crystal  space group  case  method  atomic volume [Å³/atom]  measured
2H delafossite CuO2Y  -  -  DFT-PBE  15.6  -
Al2GaNP2  P3m1  -  DFT-PBE  17.3  -
PtCu3  Pm-3m  -  EAM (force field)  11.8  -
zinc blende GeSn  -  -  DFT-PBE  29.9  -
hexagonal diamond silicon  P63/mmc  +1% biaxial strain in the (0001) plane  SCAN  20.3  unstrained Si (Fd-3m): volume = 20.02 Å³/atom (300 K, diffraction)
α-tantalum hemicarbide  -  +2% uniaxial strain along [0001]  DFT-r2SCAN  14.0  unstrained Ta2C (P-3m1): volume = 13.77 Å³/atom (293 K, diffraction)
hexagonal close-packed zinc  -  -  rSCAN  14.1  volume = 15.21 Å³/atom (diffraction)
rock salt lanthanum arsenide  -  -  DFT-r2SCAN  29.8  volume = 28.72 Å³/atom (diffraction)
CdS2Zn  P-4m2  -  DFT (LDA)  21.2  -
AlGaSb2  P-4m2  +1.5% biaxial strain in the (001) plane  PET-OMat-S+D3(BJ) (machine-learned potential)  29.4  -
Al4NiOs3  Im-3m  -  vdW-DF-C09  13.3  -
rock salt sodium fluoride  -  -  BLYP  13.3  volume = 12.49 Å³/atom (341 K, diffraction)